DFT results

Formula, Space group, Case, Functional, Computed band gap [eV], measured
FeRu3Zn2Pb2, "I4mm, #107", -, LDA, 0.00, -
Ga4PAs3, Amm2, +1.2% uniaxial strain along [100], GLLB-SC, 0.90, "Ga4PAs3 (alloy, F-43m): band gap = 1.72 eV (film, photoluminescence)"
ordered In0.5Ga0.5S0.25Se0.75, "P3m1, #156", -1% (0001) biaxial strain, r²SCAN+D3(BJ), 1.26, -
GeSi3C3Sn, "Cm, #8", "uniaxially strained by +3% along [100], zero transverse strain", r2SCAN, 0.38, -
CaMgAsI, "Pmm2, #25", +1.5% (001) biaxial strain, PBEsol, 1.04, -
ordered In0.5Ga0.5N, "P-4m2, #115", uniaxial strain ε = +1% along [100], GLLB-SC, 0.81, "In0.5Ga0.5N (alloy, wurtzite, P63mc): band gap = 1.75 eV (film, 295 K, optical absorption)"
WNb2C3, P-3m1, at 5 GPa, LDA (VWN), 0.00, -
CoAu2Cu, "C2/m, #12", -, PBEsol, 0.00, -
ordered In0.5Ga0.5P0.625As0.375, "Cm, #8", -, HSE06@PBE, 0.91, -
WTiSi2, Pmm2, "+2% biaxial strain in the (001) plane, other dimensions held", r2SCAN, 0.00, -
ordered Mg0.5Zn0.5Se, "P3m1, #156", -, HSE06@PBE, 2.66, -
ordered Mg0.375Zn0.625S0.875Se0.125, "P3m1, #156", -, HSE06@PBE, 2.83, -
ordered Ta0.2Nb0.8C, "R-3m, #166", +1.5% (0001) biaxial strain, LDA (VWN), 0.00, -
wurtzite LiBr, -, -, PBEsol, 4.82, LiBr (Fm-3m): band gap = 7.6 eV
BaCrSb2, I4/mmm, at 6 GPa, r2SCAN, 0.00, -
CuGe3Te4, Cmmm, -, LDA, 0.00, -